DFT results

Calculations on Sc2S [P63mc] with MS-B86bl yield a volume of 21 Å³/atom.
With PBEsol, we obtain for monoclinic TiCo5 [Cm, monoclinic] a bulk modulus of 218 GPa.
When RhSn (P213) is measured, the volume is 16.92 Å³/atom (diffraction). With PBEsol, we obtain for rhombohedral RhSn [R-3m, rhombohedral] a volume of 17 Å³/atom.
In the lab, Cu2HgGeS4 (I-42m) shows a = 5.49 Å and a density of 5.5339 g/cm³ (tetragonal, low-temperature modification, X-ray density). With HSE06, we obtain for stannite Cu2HgGeS4 [I-42m, tetragonal] a lattice constant a of 5.519 Å, a lattice constant c of 10.60 Å, a density of 5.437 g/cm³, a mean distance to the nearest neighbour of 2.303 Å, a shortest distance from Hg to its first shell of neighbours of 2.561 Å and a longest distance from Hg to its first shell of neighbours of 2.561 Å.
Calculations on Nb2Ir3Zn [P4/mmm] with PBEsol yield a density of 15.36 g/cm³, a mean distance to the nearest neighbour of 2.690 Å, a lattice constant a of 2.887 Å, a lattice constant c of 10.74 Å and a mean distance from the Nb site to its 12 nearest neighbours of 2.801 Å.
With PBEsol, we obtain for Sr5PbSe6 [P-31m] (on the lattice of Sr5PbTe6) an elastic constant C33 of 60.60 GPa, an elastic constant C44 of 11.38 GPa, a Poisson's ratio (Hill average) of 0.158, a longitudinal speed of sound in a polycrystal of 3.026 km/s, a transverse speed of sound in a polycrystal of 1.928 km/s and an elastic Debye temperature of 190.6 K.
With PBEsol, we obtain for orthorhombic strontium pyrotantalate (Sr2Ta2O7) [Cmc2_1, orthorhombic] (biaxially strained by +3% in the (001) plane) an energy relative to the unstrained cell of 20.79 meV/atom and a mean in-plane stress, positive in tension of 7.976 GPa.
With r2SCAN, we obtain for trigonal Ga2Al4As3Sb3 [P3m1, trigonal] a formation energy of -0.3 eV/atom.
With TASK, we obtain for TlInF6 [R-3] (on the lattice of TlGaF6) an electron effective mass of 0.65 m_e.
With vdW-DF-C09, we obtain for tetragonal Ir3Pt2Al5 [P4/mmm, tetragonal] (under biaxial strain of +2% in the (001) plane, other dimensions fixed) a density of states within about 0.2 eV of the Fermi level of 0.265 states/eV per atom.
Calculations on rhombohedral CsErO2 [R-3m, rhombohedral] with HSE06 yield a largest spin moment on one atom of 2.970 μB.
Calculations on tetragonal Fe3PdNi12 [P4/mmm, tetragonal] (strained +1.5% in shear between [001] and [110]) with r2SCAN yield a density of states within about 0.4 eV of the Fermi level of 0.739 states/eV per atom, a spin polarisation near the Fermi level of -61.52 % and a largest spin moment on one atom of 3.133 μB.
Calculations on tetragonal Fe4Pd3Ni [I4/mmm, tetragonal] (biaxially strained by -0.8% in the (001) plane) with PBEsol yield a strain normal to the (001) plane of 0.835 %.
Calculations on cubic KHgH3 [Pm-3m, cubic] with r2SCAN yield a density of 5.960 g/cm³, a mean distance to the nearest neighbour of 2.206 Å, a lattice constant a of 4.074 Å and a mean distance from the H site to its 2 nearest neighbours of 2.037 Å.
Calculations on monoclinic AuCu3Sn4 [C2/m, monoclinic] (biaxially strained by -2.4% in the (100) plane) with PBEsol yield a volume of 19 Å³/atom.
With r2SCAN, we obtain for monoclinic Rh5Ge [C2/m, monoclinic] (biaxially strained by -3% in the (001) plane) a longest distance from Ge to its first shell of neighbours of 2.702 Å and a strain normal to the (001) plane of 2.252 %.
Calculations on orthorhombic Cr3FeCo4 [Pmm2, orthorhombic] with r2SCAN yield a density of 8.999 g/cm³ and a mean distance to the nearest neighbour of 2.410 Å.
Measurements on MgTiO3 (R-3) find a Debye temperature of 687 K (from elastic constants, from the density and sound velocities measured by Liebermann). Measurements on MgTiO3 (ilmenite structure, R-3) find a transverse speed of sound of 4.49 km/s (polycrystal). With r2SCAN, we obtain for MgTiO3 [Cmcm] a transverse speed of sound in a polycrystal of 4.087 km/s and an elastic Debye temperature of 641.2 K.
With HSE06+BSE, we obtain for orthorhombic Y3GaO6 [Cmc2_1, orthorhombic] a reflectance at 589 nm of 11.89 % and a refractive index at 589 nm of 2.053.
With r²SCAN+rVV10, we obtain for trigonal Zr2HfS2Se4 [P3m1, trigonal] (under biaxial strain of +1.5% in the (0001) plane, other dimensions fixed) a median energy of the optical transitions of 3.882 eV, an energy relative to the unstrained cell of 5.022 meV/atom and a mean in-plane stress, positive in tension of 2.204 GPa.
With PBEsol, we obtain for reidite (ZrSiO4) [I41/a] (+0.75% biaxial strain in the (110) plane) a calculated smallest direct gap of 4.280 eV.
With PBEsol, we obtain for TlUF6 [R-3] a lattice constant a of 7.746 Å, a lattice constant c of 7.976 Å, a density of 6.688 g/cm³ and a mean distance to the nearest neighbour of 2.181 Å.
With PBEsol, we obtain for tetragonal MgNa2SnS4 [I-4, tetragonal] (constrained to the MgNa2SnSe4 lattice) an elastic Debye temperature of 223.1 K.
With LAK, we obtain for Fe3IrSi4 [R3] a density of states within about 0.2 eV of the Fermi level of 0.432 states/eV per atom, a spin polarisation near the Fermi level of -35.71 % and a largest spin moment on one atom of 1.586 μB.
With r2SCAN, we obtain for triclinic Ba4TeSI2 [P-1, triclinic] a volume of 40 Å³/atom.
With PBEsol, we obtain for hexagonal CaAgAs [P-6m2, hexagonal] a density of 5.515 g/cm³, a mean distance to the nearest neighbour of 2.758 Å, a lattice constant a of 4.360 Å, a lattice constant c of 4.077 Å and a mean distance from the Ag site to its 3 nearest neighbours of 2.517 Å.
Calculations on monoclinic LaPtAu2 [C2/c, monoclinic] (+1.6% strain applied along the [100] axis) with MACE-MPA-0 (machine-learned potential) yield a volume of 22 Å³/atom.
Calculations on orthorhombic La4PtSe3 [Cmmm, orthorhombic] with v2-sregTM yield a density of states within about 0.2 eV of the Fermi level of 0.685 states/eV per atom.
With GLLB-SC, we obtain for thortveitite-type scandium disilicate a calculated smallest direct gap of 8.048 eV.
With r2SCAN, we obtain for tetragonal Rh8Cu [I4/mmm, tetragonal] (at p = 4 GPa) a change in volume of -1.463 %.
Calculations on orthorhombic copper gallium disulfide (CuGaS2) [Ima2, orthorhombic] with SevenNet-0 (machine-learned potential) yield a formation energy of -0.5 eV/atom.
Calculations on tetragonal MgAg2SnS4 [P-42m, tetragonal] with HSE06 yield a formation energy of -0.6 eV/atom.